Computed values

Q: What does DFT (r2SCAN) give for β-GaN?
A: The orientationally averaged electronic relative permittivity ε_r,∞ is 5.504, the directionally averaged long-wavelength refractive index is 2.346 and the refractive index difference n_e − n_o is 0.000.
When GaN (F-43m) is measured, the electronic permittivity is 5.35 (zinc blende, single crystal, 300 K) and the refractive index is 2.3 (zinc blende, infrared).

Task: estimate the DFT (LDA) result for zinc-blende GaP (space group F-43m).
Answer: orientationally averaged electronic relative permittivity ε_r,∞ 11.36, directionally averaged long-wavelength refractive index 3.370 and refractive index difference n_e − n_o 0.000
In experiments on GaP (F-43m), the electronic permittivity is 9.04 (zincblende) and the refractive index is 3.452 (zincblende, about 540-590 nm where possible).

Task: estimate the DFT-PBE result for TiSiC2 (space group P3m1) (remark: doubtful).
Answer: orientationally averaged electronic relative permittivity ε_r,∞ 13.87

Q: What does DFT-PBEsol give for tetragonal BaTiO3 (space group P4mm) (under an applied pressure of 8 GPa)?
A: The orientationally averaged electronic relative permittivity ε_r,∞ is 6.641 and the directionally averaged long-wavelength refractive index is 2.577.
Experiment gives BaTiO3 (P4mm) at ambient pressure an electronic permittivity of 5.76 (approximate, square of visible refractive index 2.4) and a refractive index of 2.4 (average).

Task: estimate the DFT-PBEsol result for HfZr3O8 (space group P-42m) (-3% biaxial strain in the (110) plane, other dimensions held).
Answer: orientationally averaged electronic relative permittivity ε_r,∞ 5.567 and directionally averaged long-wavelength refractive index 2.360

Q: What does DFT-PBEsol give for cubic SrTiO3 (space group Pm-3m) (under an applied pressure of 1.5 GPa)?
A: The orientationally averaged electronic relative permittivity ε_r,∞ is 6.344, the directionally averaged long-wavelength refractive index is 2.519 and the refractive index difference n_e − n_o is 0.000.
As measured, SrTiO3 (Pm-3m) at ambient pressure has a refractive index of 2.41 (visible light). As measured, SrTiO3 (cubic perovskite, Pm-3m) at ambient pressure has an electronic permittivity of 5.1 (single crystal, ellipsometry). As measured, SrTiO3 (phase not stated) at ambient pressure has a size of the birefringence of 0.0024 (single crystal, fully 18O-substituted, approximate low-temperature maximum, under 1.40 kV/cm along [110], rotating analyzer).

Q: What does DFT (LDA) give for wurtzite AlN (space group P63mc) (+1.6% biaxial strain in the (10-10) plane, other dimensions held)?
A: The orientationally averaged electronic relative permittivity ε_r,∞ is 4.596.
As measured, unstrained AlN (P63mc) has an electronic permittivity of 4.6.

Q: What does DFT (r2SCAN) give for MgZn2O3 (space group P-3m1) (under an applied pressure of 9 GPa)?
A: The orientationally averaged electronic relative permittivity ε_r,∞ is 4.038.

Task: estimate the DFT-PBEsol result for ZnTe (space group F-43m) (+0.5% biaxial strain in the (110) plane) (remark: doubtful).
Answer: orientationally averaged electronic relative permittivity ε_r,∞ 9.094
Experimentally, unstrained ZnTe (F-43m) has an electronic permittivity of 7.28.

Task: estimate the DFT-PBEsol result for CuAlTi2O6 (space group R3) ((0001) biaxial strain, ε = +1.2%) (remark: doubtful).
Answer: orientationally averaged electronic relative permittivity ε_r,∞ 9.078 and directionally averaged long-wavelength refractive index 3.013

Q: What does DFT-PBEsol give for MgZn3O4 (space group Pmm2) (-3% biaxial strain in the (001) plane, other dimensions held) (remark: doubtful)?
A: The orientationally averaged electronic relative permittivity ε_r,∞ is 4.335 and the directionally averaged long-wavelength refractive index is 2.082.

Task: estimate the PBE+D3(BJ) result for SrBiS2F (space group P4/nmm) (remark: doubtful).
Answer: orientationally averaged electronic relative permittivity ε_r,∞ 11.78 and directionally averaged long-wavelength refractive index 3.433

Q: What does DFT-PBEsol give for NaSbO2 (space group P4mm) (-1% biaxial strain in the (110) plane) (remark: doubtful)?
A: The orientationally averaged electronic relative permittivity ε_r,∞ is 6.803 and the directionally averaged long-wavelength refractive index is 2.608.

Q: What does DFT-PBEsol give for Ti2SnGeO8 (space group Cmm2)?
A: The orientationally averaged electronic relative permittivity ε_r,∞ is 6.094 and the directionally averaged long-wavelength refractive index is 2.469.

Q: What does DFT-PBEsol give for trigonal Mg3As2 ((10-10) biaxial strain, ε = +1%) (remark: doubtful)?
A: The orientationally averaged electronic relative permittivity ε_r,∞ is 11.26 and the directionally averaged long-wavelength refractive index is 3.356.

Q: What does DFT-PBE give for LiH (space group Fm-3m) (+1% uniaxial strain along [111])?
A: The orientationally averaged electronic relative permittivity ε_r,∞ is 4.372 and the frequency of the lowest Γ-point optical mode (negative values denote imaginary frequencies) is 576.4 cm-1.
Experimentally, unstrained LiH (Fm-3m) has an electronic permittivity of 3.6 (low temperature).